{"formula": "Cr2CoB2", "sg": "Immm", "xc": "PET-OMat-S (machine-learned potential)", "mean atomic volume [Å3/atom]": 8.8}
{"formula": "NaAlSi", "sg": "P4/nmm", "xc": "MACE-MPA-0 (machine-learned potential)", "mean atomic volume [Å3/atom]": 20.4, "observed": "volume 21.03 Å³/atom (diffraction)"}
{"formula": "Cu5Co7", "sg": "P3m1", "xc": "MACE-MPA-0 (machine-learned potential)", "mean atomic volume [Å3/atom]": 11.3}
{"formula": "In2Ga2B4AsP7", "sg": "P1", "case": "P1 order with 26% unlike pairs", "xc": "r²SCAN", "mean atomic volume [Å3/atom]": 16.8}
{"formula": "TaW2N3", "sg": "R32", "xc": "TM", "mean atomic volume [Å3/atom]": 10.4}
{"formula": "AlGa3P2As2", "sg": "R3m", "xc": "LDA", "mean atomic volume [Å3/atom]": 21.2}
{"formula": "Pt2CoNiGe2", "sg": "P-4m2", "xc": "MACE-MPA-0 (machine-learned potential)", "mean atomic volume [Å3/atom]": 13.9}
{"formula": "Ba2Mg2SiGe", "sg": "Pmc21", "xc": "GGA-PBEsol", "mean atomic volume [Å3/atom]": 27.0}
{"formula": "PtRu", "sg": "R-3m", "xc": "GGA-PBEsol", "mean atomic volume [Å3/atom]": 14.2}
{"formula": "BaCu4Se3", "sg": "Cmcm", "case": "+3% biaxial strain in the (100) plane", "xc": "r²SCAN", "mean atomic volume [Å3/atom]": 20.8}
{"formula": "Fe7InN2", "sg": "Fm-3m", "case": "+0.75% biaxial strain in the (001) plane", "xc": "GGA-PBEsol", "mean atomic volume [Å3/atom]": 10.8}
{"formula": "Li2Pb2Se3", "sg": "C2/m", "xc": "GGA-PBEsol", "mean atomic volume [Å3/atom]": 24.7}
{"formula": "IrAlO4", "sg": "I41md", "case": "at 2.5 GPa", "xc": "r²SCAN", "mean atomic volume [Å3/atom]": 9.7}
{"formula": "Ti4CoGa3", "sg": "Pmm2", "xc": "PET-OMat-S (machine-learned potential)", "mean atomic volume [Å3/atom]": 15.6}
{"formula": "fcc Ar", "sg": "Fm-3m", "xc": "vdW-DF-cx", "mean atomic volume [Å3/atom]": 42.8}
{"formula": "CdHgZn3Se5", "sg": "Imm2", "case": "+2% biaxial strain in the (001) plane", "xc": "GGA-PBEsol", "mean atomic volume [Å3/atom]": 25.1}
{"formula": "Ta2Sn", "sg": "I4/mmm", "xc": "GGA-PBEsol", "mean atomic volume [Å3/atom]": 18.6}
{"formula": "CaOF", "sg": "C2/m", "xc": "optPBE-vdW", "mean atomic volume [Å3/atom]": 13.5}
{"formula": "Rb3TaCO8", "sg": "Cm", "xc": "r²SCAN", "mean atomic volume [Å3/atom]": 17.4}
{"formula": "Mn3Ag2", "sg": "I4/mmm", "xc": "HISS", "mean atomic volume [Å3/atom]": 18.6}
{"formula": "C6H12S2", "sg": "P-1", "case": "at 1 GPa", "xc": "r²SCAN+D3(BJ)", "mean atomic volume [Å3/atom]": 9.1}
{"formula": "MnFe3", "sg": "Pmma", "xc": "MACE-MPA-0 (machine-learned potential)", "mean atomic volume [Å3/atom]": 11.4}
{"formula": "Pt2Co4Pd", "sg": "R3m", "xc": "MACE-MPA-0 (machine-learned potential)", "mean atomic volume [Å3/atom]": 13.3}
{"formula": "Mg2Ni2Ga3", "sg": "C2/m", "xc": "SevenNet-l3i5 (machine-learned potential)", "mean atomic volume [Å3/atom]": 15.5}